Crystal & Symmetry & System & Functional & Result & experiment \\
\hline
Sc$_2$FeIr$_3$ & P$\bar{3}$m1 & - & DFT-PBE & cell volume per atom 16 Å^3/atom & - \\
TiZnCu2S4 & No. 82 & - & DFT-HSE06 & magnetization M 0.0 μB/atom & - \\
CaMnInO$_4$ & Imma & - & r²SCAN+U+rVV10 & ρ$_{calc}$ 4.93 g/cm3; ΔE vs. competing phases 115 meV per atom & - \\
YCdGa & P63mc & - & DFT (LDA) & magnetization M 0.0 μB/atom & - \\
ScGa & P4/mmm & - & DFT-r2SCAN & ΔE$_f$ -0.6 eV per atom & - \\
Li2ICl & P3m1 & - & DFT-r2SCAN & modulus of rigidity (G) 7.4 GPa; Young's modulus of elasticity 20 GPa & - \\
LaTiSbO6 & P312 & - & DFT-PBE & magnetization M 0.0 μB/atom & - \\
K$_2$ZnMnF$_6$ & P4/mmm & - & r²SCAN+U & relative volume increase over the lattice with all potassium extracted 44.0 %; mean deinsertion voltage from the starting composition to the K-free host 4.91 V; average K binding energy 4.91 eV per atom; energy above competing phases after complete K removal 131 meV per atom; hull distance of the fully K-depleted structure 131 meV per atom & - \\
Na$_2$Nb$_4$O$_{11}$ & P1 & - & the RPA on the volume (on PBEsol's orbitals) & RPA equilibrium volume 12.28 Å^3/atom & Na2Nb4O11 (C2/c): volume 12.01 Å³/atom (diffraction) \\
TlPbBrCl$_2$ & Cmcm & - & DFT-HSE06 & calculated E$_g$ 3.2 eV & - \\
Hf$_3$SiC$_2$ & P6$_3$/mmc & - & DFT-r2SCAN & cell volume per atom 15 Å^3/atom & - \\
Na2Ti2Sb2O & I4/mmm & - & DFT-r2SCAN & ΔE$_f$ -1.3 eV per atom & - \\
NaTl2ScF6 & P4/mmm & - & DFT-r2SCAN & ρ$_{calc}$ 6.25 g/cm3 & - \\
LiCo(SO$_4$)$_2$ & C2/m & - & r²SCAN+U & cell volume per atom 11 Å^3/atom & - \\
RbSb$_2$O$_3$Br & Fmm2 & element: Sb & r²SCAN+rVV10, calibrated & ¹²¹Sb Mössbauer isomer shift -2.12 mm/s & - \\
GaAlN2 & I-42d & - & DFT-PBE & ρ$_{calc}$ 4.62 g/cm3; ΔE vs. competing phases 10 meV per atom; energy of cohesion 5.05 eV per atom & - \\
D03 V$_3$Ga & - & - & DFT-PBE & bulk modulus K 152 GPa & - \\
HoPt$_2$Ge$_2$ & P2$_1$/c & - & DFT-PBE & cell volume per atom 19 Å^3/atom & - \\
Li$_2$SrTiO$_4$ & I$\bar{4}$2m & - & r²SCANh & cell volume per atom 12 Å^3/atom & - \\
CsLuI$_2$Cl$_2$ & Cmcm & - & r²SCAN+rVV10 & ΔE$_f$ -2.0 eV per atom & - \\
K$_3$B$_6$O$_{10}$Cl & R3m & - & DFT-r2SCAN & modulus of rigidity (G) 37 GPa; Young's modulus of elasticity 91 GPa & - \\
RhSeI & F$\bar{4}$3m & - & DFT-r2SCAN & cell volume per atom 27 Å^3/atom & - \\
Ni$_6$CuBe$_2$ & Immm & - & DFT-r2SCAN & calculated E$_g$ 0.0 eV & - \\
low-temperature phase MnBi & P63/mmc & transition: Curie & r²SCAN linear response & mean-field Curie temperature from linear-response theory 756 K; θ$_{CW}$ (linear response) 756 K; magnon bandwidth from linear-response theory 171 meV & - \\
YIr$_3$B & Pm$\bar{3}$m & - & DFT-r2SCAN & magnetization M 0.0 μB/atom & - \\
MgNi$_2$H$_3$ & I4/mmm & - & DFT-r2SCAN & calculated E$_g$ 0.0 eV & - \\
KTiTaO$_5$ & P2$_1$/m & - & DFT-r2SCAN & cell volume per atom 15 Å^3/atom & - \\
TiFeCoGa & F-43m & - & DFT-r2SCAN & modulus of rigidity (G) 137 GPa; Young's modulus of elasticity 339 GPa & - \\
Cs$_2$NaYbBr$_6$ & Fm$\bar{3}$m & - & DFT-r2SCAN & maximum on-site magnetic moment 0.81 μ_B; saturation magnetic polarisation J$_s$ 0.00 T; energy by which FM order is favored over the best competing order -2 meV per magnetic atom & - \\
full-Heusler LuCo$_2$Sn & - & - & DFT-r2SCAN & magnetization M 0.0 μB/atom & - \\
RbNiAlF$_7$ & P4mm & - & DFT-r2SCAN & maximum on-site magnetic moment 0.98 μ_B; saturation magnetic polarisation J$_s$ 0.09 T; magnitude of the spin polarisation of the Fermi-level density of states 100 %; energy by which FM order is favored over the best competing order -0.1 meV per magnetic atom & - \\
LiYSi & P$\bar{6}$2m & no spin & DFT-r2SCAN & cell volume per atom 20 Å^3/atom & - \\